Compound & Space group & System & Functional & Remark & Volume [Å³/atom] & lab value \\
\hline
trigonal Se & P3221 & - & GGA-PBEsol & - & 24.0 & volume 26.10 Å³/atom (diffraction) \\
orthorhombic ordered Ba₀.₅Sr₀.₅TiO₃ & Amm2, no. 38 & -1.5% [001] uniaxial strain & GGA-PBEsol & - & 12.2 & - \\
rhombohedral Pb₄HgSeTe₄ & R3m, no. 160 & - & GGA-PBE & - & 33.4 & - \\
orthorhombic potassium zinc phosphide (K₄ZnP₂) & C222₁, no. 20 & +1.5% (001) biaxial strain & LDA & - & 29.5 & unstrained K4ZnP2 (R-3m): volume 34.53 Å³/atom (diffraction) \\
rhombohedral ordered SnS₁.₇₅Se₀.₂₅ & R3m, no. 160 & -1% [0001] uniaxial strain & GGA-PBE & - & 24.7 & - \\
hexagonal Ga₃PAs₂ & P6₃mc, no. 186 & +1.6% (10-10) biaxial strain & GGA-PBEsol & - & 22.3 & - \\
2H-WSe₂ & - & +3% [11-20] uniaxial strain & CHGNet 0.3.0+D3(BJ) (machine-learned potential) & - & 20.2 & unstrained WSe2 (P63/mmc): volume 20.15 Å³/atom (diffraction) \\
rhombohedral ordered Ga₀.₅Al₀.₅Sb & R3m, no. 160 & +1.5% (0001) biaxial strain & GGA-PBE & - & 30.8 & - \\
orthorhombic Fe-Co-Pd compound FeCoPd₂ & Pmmm, no. 47 & - & EAM (force field) & - & 13.2 & - \\
rhombohedral ordered Ba₀.₅Sr₀.₅O & R-3m, no. 166 & - & PET-OMat-S (machine-learned potential) & - & 19.8 & - \\
AuCu3-type ScIn₃ & - & -1% (001) biaxial strain & GGA-PBEsol & - & 21.8 & unstrained ScIn3 (Pm-3m): volume 22.18 Å³/atom (diffraction) \\
monoclinic tantalum molybdenum sulfide (TaMoS₄) & Cm, no. 8 & +1.5% (100) biaxial strain & LDA & - & 17.5 & - \\
Pb2SSe & P4/mmm & - & SevenNet-0 (machine-learned potential) & - & 28.6 & - \\
rhombohedral Zr₃Si₃N₈ & R3, no. 146 & - & GGA-PBE & - & 12.0 & - \\
orthorhombic lutetium cobalt oxide (Lu₂CoO₄) & Pnma, no. 62 & - & PBE+U & - & 13.9 & - \\
trigonal TiSiC₂ & P3m1, no. 156 & - & GGA-PBE & - & 11.8 & - \\
orthorhombic Mn-Fe-Ga compound Mn₃Fe₃Ga₂ & Amm2, no. 38 & - & SevenNet-0 (machine-learned potential) & - & 12.0 & - \\
monoclinic Sn₂SiGe₃ & Cm, no. 8 & - & GGA-PBEsol & - & 25.9 & - \\
hexagonal La-Hg compound LaHg₂ & P6/mmm, no. 191 & -3% (0001) biaxial strain & PET-OMat-S (machine-learned potential) & - & 26.8 & unstrained LaHg2 (P6/mmm): volume 25.83 Å³/atom (diffraction) \\
trigonal In₂GaAsSb₂ & P3m1, no. 156 & under an applied pressure of 4.5 GPa & GGA-PBE & - & 29.4 & - \\
rock-salt CaSe & Fm-3m & - & PET-MAD-S 1.6+D3(BJ) (machine-learned potential) & - & 25.7 & - \\
AuCu2 & Fm-3m & - & GGA-PBEsol & - & 16.3 & - \\
trigonal CSi₂ & P-3m1, no. 164 & - & GGA-PBEsol & - & 15.0 & - \\
CdMn3Te4 & P-3m1 & +2% uniaxial strain along [11-20] & GGA-PBE & not the ground state & 24.9 & - \\